When unstrained CdZnSe2 (alloy, F-43m) is measured, the band gap is 2.1 eV (experimental value quoted from Adachi's 2009 compilation). At the DFT (PBEsol) level, CdZnSe2 [P3m1] (-1.2% biaxial strain in the (0001) plane) shows a calculated E_gap of 0.6 eV.

According to PBEsol+DMFT, BaTi2AlO6 [Cm] (+2% uniaxial strain along [001], other dimensions held) has a maximum PM-phase persistent d-shell moment of 0.987 μ_B and a largest unscreened (instantaneous) d-shell local moment of 1.382 μ_B.

At the DFT (LDA) level, SnIn2Se4 [R-3m, No. 166] shows a mean atomic volume of 25 Å³/atom.

According to DFT (LDA), KRb3Li4Te4 [I4mm, No. 107] (-1.5% isotropic strain within the (001) plane) has a mean atomic volume of 29 Å³/atom.

At the HSE06+D3 level, C4H5BrClN3 [P-1, No. 2] (+4.5% isotropic strain within the (001) plane) shows a calculated E_gap of 3.7 eV.

At the LAK level, MnInAsSe [R3m] (remark: not the ground state) shows a maximum local spin moment of 4.446 μ_B.

In the lab, Mg2NF (tetragonal, I41/amd) shows a density of 3.07 g/cm³ (X-ray density, powder X-ray diffraction). At the DFT (r2SCAN) level, Mg2NF [Fd-3m, No. 227] shows a ρ of 3.097 g/cm3, an average nearest-neighbor distance ⟨d_NN⟩ of 2.156 Å, a cell parameter a of 8.880 Å and an average nearest-neighbor distance at the 6-coordinate Mg site of 2.230 Å.

At the EAM (force field) level, purple plague (AuAl2) [Fm-3m] (-1% uniaxial strain along [110]) shows a total energy per atom referenced to zero strain of -7.981 meV atom⁻¹ and a uniaxial stress (tension positive) of 0.937 GPa.